{"formula": "Sc2AlGa3As6", "sg": "P31m", "xc": "PET-MAD-S 1.6 (machine-learned potential)", "volume [Å³/atom]": 24.9}
{"formula": "tungsten digermanide", "sg": "I4/mmm", "xc": "DFT-PBE", "volume [Å³/atom]": 15.4}
{"formula": "SrPdCdGa2", "sg": "P4/nmm", "xc": "DFT-PBEsol", "volume [Å³/atom]": 21.2}
{"formula": "Si10GeCSn8", "sg": "P1", "xc": "DFT-PBE", "volume [Å³/atom]": 24.7}
{"formula": "KZnSb", "sg": "P-6m2", "xc": "revPBE+D3(BJ)", "volume [Å³/atom]": 30.6, "lab value": "KZnSb (P63/mmc): volume = 31.24 Å³/atom (diffraction)"}
{"formula": "V3Al3Bi2Sb", "sg": "C2", "xc": "DFT-PBE", "volume [Å³/atom]": 18.2}
{"formula": "W2PN3", "sg": "Cm", "xc": "PET-OMat-S (machine-learned potential)", "volume [Å³/atom]": 11.2}
{"formula": "hcp zinc", "sg": "P63/mmc", "xc": "DFT-PBEsol", "volume [Å³/atom]": 14.2, "lab value": "volume = 15.21 Å³/atom (diffraction)"}
{"formula": "ReTe2", "sg": "Pa-3", "xc": "PET-MAD-S 1.6 (machine-learned potential)", "volume [Å³/atom]": 23.0}
{"formula": "CsNaH2O2", "sg": "Pm", "xc": "SevenNet-0 (machine-learned potential)", "volume [Å³/atom]": 19.3}
{"formula": "Ti2CN", "sg": "R-3m", "xc": "PET-MAD-S 1.6 (machine-learned potential)", "volume [Å³/atom]": 9.9}
{"formula": "Co3Ni3Sn4S4", "sg": "Cm", "xc": "DFT-PBEsol", "volume [Å³/atom]": 15.3}
{"formula": "WMoSeS3", "sg": "P3m1", "xc": "r2SCAN+rVV10", "volume [Å³/atom]": 18.7}
{"formula": "LuHf2Zr", "sg": "P-6m2", "xc": "MACE-MPA-0 (machine-learned potential)", "volume [Å³/atom]": 24.1}
{"formula": "Mn2FeCo5", "sg": "I4/mmm", "xc": "MEAM (force field)", "volume [Å³/atom]": 11.3}
{"formula": "Li4Ga4Si3Ge", "sg": "P-43m", "xc": "DFT-PBEsol", "volume [Å³/atom]": 17.0}
{"formula": "BaTaS3", "sg": "P63/mmc", "xc": "SevenNet-l3i5 (machine-learned potential)", "volume [Å³/atom]": 24.1, "lab value": "volume = 23.31 Å³/atom (diffraction)"}
{"formula": "AlTaCSi", "sg": "R3m", "xc": "SevenNet-0 (machine-learned potential)", "remark": "doubtful: it relaxed to a cell whose proportions differ from the given one's by over 8%", "volume [Å³/atom]": 13.4}
{"formula": "HfTiV2O8", "sg": "Immm", "xc": "MACE-MPA-0 (machine-learned potential)", "volume [Å³/atom]": 11.1}
{"formula": "Ge2N2O", "sg": "Imm2", "xc": "DFT-PBE", "volume [Å³/atom]": 14.3, "lab value": "Ge2N2O (Cmc21): volume = 13.68 Å³/atom (diffraction)"}
{"formula": "TiNbGe4", "sg": "F222", "xc": "DFT-PBEsol", "volume [Å³/atom]": 15.7}
{"formula": "InSc3Al2N6", "sg": "Cm", "xc": "DFT-PBE", "volume [Å³/atom]": 13.3}
{"formula": "NbTa2O6", "sg": "P-3m1", "xc": "DFT-PBE", "volume [Å³/atom]": 10.4}
{"formula": "MgIn2HfO6", "sg": "P-3m1", "xc": "PET-OMAD-S (machine-learned potential)", "volume [Å³/atom]": 12.6}
{"formula": "ordered PbSe0.5S0.5", "sg": "P4/mmm", "xc": "MACE-MPA-0 (machine-learned potential)", "volume [Å³/atom]": 28.8}
{"formula": "ordered Mg0.5Zn0.5O", "sg": "P3m1", "xc": "SevenNet-0+D3(BJ) (machine-learned potential)", "volume [Å³/atom]": 12.0}
{"formula": "ZnCd3Se4", "sg": "I-42m", "xc": "MACE-MPA-0+D3(BJ) (machine-learned potential)", "remark": "doubtful: it relaxed to a cell whose proportions differ from the given one's by over 8%", "volume [Å³/atom]": 25.6}
{"formula": "CsCdIBr2", "sg": "P4/mmm", "xc": "DFT (LDA)", "volume [Å³/atom]": 34.6}
{"formula": "ordered Ta0.5Nb0.5P", "sg": "Pc", "xc": "DFT-r2SCAN", "volume [Å³/atom]": 15.8}
{"formula": "AgCuGeSe3", "sg": "Cm", "xc": "MACE-MPA-0 (machine-learned potential)", "volume [Å³/atom]": 24.3}
{"formula": "Ca6Ag6SbAsP4", "sg": "P-6", "xc": "PET-MAD-S 1.6 (machine-learned potential)", "volume [Å³/atom]": 21.0}
{"formula": "SrCaSn", "sg": "Pnma", "xc": "vdW-DF-C09", "volume [Å³/atom]": 33.7, "lab value": "volume = 35.12 Å³/atom (diffraction)"}